Within r²SCAN+rVV10, tausonite (SrTiO3) (+2% [110] uniaxial strain, lateral dimensions fixed) is found to have a calculated E_gap of 2.18 eV. In experiments on unstrained SrTiO3 (perovskite, Pm-3m), the band gap is 3.25 eV (ellipsometry).

AgTe (space group F-43m, cubic) was studied in PET-MAD-S 1.6 (machine-learned potential), where its stiffness matrix element C11 equals 48.51 GPa, its stiffness matrix element C12 equals 50.85 GPa and its stiffness matrix element C44 equals -0.15 GPa.